Computed values

Task: estimate the hybrid DFT (HSE06) result for monoclinic Al5Co2Ti [P2/m].
Answer: density of states within about 0.2 eV of the Fermi level 0.375 states/eV per atom, shear modulus (Hill average) 74.16 GPa, Young's modulus (Hill average) 188.4 GPa, Poisson's ratio (Hill average) 0.270, longitudinal speed of sound in a polycrystal 7.184 km/s and transverse speed of sound in a polycrystal 4.032 km/s

Q: What does DFT (LDA) give for beta-cristobalite O2Si [I-42d] (under biaxial strain of +1.2% in the (100) plane)?
A: The volume is 13.4 Å³/atom.
When unstrained O2Si (P3121) is measured, the volume is 12.62 Å³/atom (diffraction).

Task: estimate the EAM (force field) result for tetragonal AgPd8 [I4/mmm].
Answer: shear modulus (Hill average) 45.93 GPa, Young's modulus (Hill average) 127.2 GPa, elastic constant C11 257.8 GPa, elastic constant C12 125.2 GPa, elastic constant C13 165.8 GPa and elastic constant C33 219.3 GPa

Task: estimate the TPSS result for SrAg4 [I4/mmm] (remark: doubtful: it includes the strain energy of another functional's geometry).
Answer: formation energy -0.06 eV/atom

Task: estimate the HSE06+D3(BJ) result for trigonal S4Se4TiW3 [P3m1] (remark: doubtful).
Answer: computed smallest direct gap 1.337 eV

Task: estimate the PET-OMat-S (machine-learned potential) result for triclinic Ga3InLa4O12 [P-1].
Answer: bulk modulus 149 GPa

Q: What does PET-OMat-S (machine-learned potential) give for orthorhombic As2Mo [Cmc21]?
A: The volume is 17.2 Å³/atom.
Experimentally, As2Mo (C2) has a volume of 16.77 Å³/atom (diffraction).

Q: What does hybrid DFT (HSE06) give for orthorhombic CdSTe2Zn2 [C222]?
A: The longest distance from Zn to its first shell of neighbours is 2.678 Å.